{"compound": "tetragonal CoFeMn14", "space_group": "P4/mmm", "method": "MACE-MPA-0 (machine-learned potential)", "C44 [GPa]": 118.8, "ν_VRH": 0.287, "speed of sound (longitudinal, polycrystalline) [km/s]": 5.359, "polycrystalline transverse sound velocity [km/s]": 2.931, "elastic-constant Debye temperature TD [K]": 436.6}
{"compound": "orthorhombic Pb3S2Se2Sn", "space_group": "Pmm2", "method": "DFT-HSE06", "remark": "doubtful: it includes the strain energy of another functional's geometry", "heat of formation [eV per atom]": -0.52}
{"compound": "rhombohedral scandium oxide (Sc2O3)", "space_group": "R3m", "method": "TPSS", "remark": "doubtful: it includes the strain energy of another functional's geometry", "total energy with respect to the C2/m structure [meV atom⁻¹]": 67.21}
{"compound": "BeAs2", "space_group": "C2/c", "system": "at 8 GPa", "method": "DFT-r2SCAN", "volume per atom [Å³/atom]": 17.4}
{"compound": "triclinic C10H12N2O8S2", "space_group": "P-1", "system": "+2% biaxial strain in the (001) plane", "method": "rVV10", "volume per atom [Å³/atom]": 10.5, "experiment": "unstrained C10H12N2O8S2 (P-1): volume = 10.53 Å³/atom (diffraction)"}
{"compound": "rhombohedral Cd3Se3TeZn", "space_group": "R3m", "method": "MACE-MPA-0 (machine-learned potential)", "volume per atom [Å³/atom]": 30.0}
{"compound": "monoclinic NbO5V", "space_group": "Cc", "method": "DFT-r2SCAN", "remark": "doubtful", "effective mass of electrons [m_e]": 1.98}
{"compound": "rhombohedral Ge4Ni2Pt", "space_group": "R-3m", "system": "+1.2% biaxial strain in the (0001) plane", "method": "DFT-r2SCAN", "density of states N(E) averaged over approximately EF ± 0.2 eV [states/eV per atom]": 0.324, "strain energy [meV atom⁻¹]": 3.768, "mean in-plane stress (negative in compression) [GPa]": 3.212}